Simulation summary

BaGa$_2$Pt$_2$ [P2$_1$/c, no. 14] by r²SCAN -> shear modulus 23 GPa, Young's modulus 64 GPa
WC-type SeZr, (10$\bar{1}$0)-oriented surface by r²SCAN+rVV10 -> surface energy 1.71 J/m²
In$_2$SbSe [P4/mmm, no. 123] by PBEsol -> energy of formation -0.26 eV per atom
CsCd(NO2)3 [R3] by r²SCAN+rVV10 -> density 4.05 g/cm³, energy above competing phases 98 meV/atom, cohesive energy 3.83 eV/atom
Bi$_2$O$_4$Sr [C2/m, no. 12] by r²SCAN+rVV10 -> energy of formation -1.90 eV per atom
BiLaMg$_4$O$_8$ [P222$_1$, no. 17], non-spin-polarized by r²SCAN -> energy of formation -2.48 eV per atom
O$_5$Sc$_2$Ti [Cmc2$_1$, no. 36], $\mathrm{V_{Sc}}^{0}$ defect, Sc-rich conditions by r²SCAN -> defect formation energy 12.46 eV
Ge$_4$IrLa$_2$Pd$_3$ [P$\bar{4}$m2, no. 115], (1 0 4)-oriented surface by r²SCAN -> surface energy 1.04 J/m²
As$_{32}$AuCd$_8$Ge$_8$In$_{15}$ [I$\bar{4}$, no. 82] by r²SCAN+rVV10 -> energy of formation -0.21 eV per atom
V-phase AlSc$_2$Si$_2$, (2 2 1)-oriented surface by r²SCAN -> surface energy 1.45 J/m²
LiO$_4$Rb$_2$V [Cmc2$_1$, no. 36], (0 1 0)-oriented surface by r²SCAN -> ionization potential 4.37 eV
lead-tin yellow type I (O$_4$Pb$_2$Sn) [P4$_2$/mbc, no. 135] by G0W0@r²SCAN (with r²SCAN's spin-orbit coupling added) -> calculated least direct gap by G0W0 with spin-orbit coupling 3.70 eV, calculated excess of the least direct gap over the band gap by G0W0 with spin-orbit coupling 0.06 eV
CdRuTe$_4$ [P2/m, no. 10], (1 1 1)-oriented surface by r²SCAN -> work function 4.66 eV
PtSi64 [R-3m], interstitial Ag by the study of a defect (r²SCAN, against HSE06's band edges) -> defect's formation energy in mid-gap, under the growth that favours it 1.87 eV, interstitial's formation energy in mid-gap, from its element 1.87 eV
Pb$_3$S$_4$Sb$_2$Te$_2$ [R$\bar{3}$m, no. 166] by r²SCAN+rVV10 -> elongation of the equilibrium shape 1, flatness of the equilibrium shape 2.48, share of the equilibrium shape on its main form of face 49 %, mean surface energy of the equilibrium shape 0.28 J/m², formation energy of a 5 nm particle -0.375 eV per atom, sphericity of the equilibrium shape 0.78
CuLi$_2$O$_2$ [Immm, no. 71] by r²SCAN -> volume 9.7 Å³ per atom [measured: volume = 9.80 Å³/atom (diffraction)]